First-principles data

| formula | symmetry | case | experimental value | theory | remark | result |
|---|---|---|---|---|---|---|
| Ba3HfZrSnO9 | Amm2, orthorhombic | - | - | GGA-PBEsol | doubtful: it includes the strain energy of another functional's geometry | ΔH$_f$ -3.08 eV per atom |
| ZrMoN$_2$ | No. 123 | - | - | r²SCAN | - | atomic volume 11.1 Å^3/atom |
| NiPtAl$_5$ | No. 160 | - | - | PET-OMat-S (machine-learned potential) | - | C$_{44}$ 33.79 GPa; VRH Poisson's ratio 0.362; aggregate compressional wave velocity V$_P$ 4.952 km/s; speed of sound (shear waves, polycrystal) 2.302 km/s; Debye temperature from elastic constants 313.4 K |
| epsilon-FeSi-type NiSi | - | under uniaxial strain of +2.4% in the [001] direction | - | PET-OMat-S (machine-learned potential) | - | strain energy E$_s$ 1.442 meV/atom; uniaxial stress (+ tensile, − compressive) 1.625 GPa |
| BN | No. 194 | - | BN (F-43m): volume 5.91 Å³/atom (diffraction) | non-SCC DFTB (tight binding) | - | atomic volume 7.5 Å^3/atom |
| CsInS$_2$ | No. 140 | - | - | MACE-MPA-0 (machine-learned potential) | without LO-TO splitting | top zone-centre optical mode 308 cm^-1 |
| ordered Si$_{0.5}$Ge$_{0.5}$ | No. 166 | - | - | LDA | - | a 3.901 Å; c-axis length 19.07 Å; ρ$_{calc}$ 3.993 g/cm³; mean nearest-neighbour (NN) spacing 2.360 Å; minimum Si–neighbor distance d$_{min}$ 2.332 Å |
| Co5Pt2Cu | P3m1 | - | - | EAM (force field) | - | incompressibility 187 GPa |
| MnO$_2$ | No. 102 | - | MnO2 (P42/mnm): volume 9.21 Å³/atom (diffraction) | MACE-MPA-0 (machine-learned potential) | - | atomic volume 9.8 Å^3/atom |
| Ag$_3$Cu$_3$Sn$_2$ | No. 6 | - | - | PET-OMat-S (machine-learned potential) | - | frequency of the lowest Γ-point optical mode (negative values denote imaginary frequencies) 52.54 cm^-1 |
| Ta$_2$O$_5$ | No. 25 | under uniaxial strain of -0.5% in the [001] direction | - | GGA-PBEsol | - | conduction-band effective mass 0.56 m_0 |
| Pb3P2As4Cl4 | P3m1 | - | - | r²SCAN | - | calculated band gap 0.00 eV |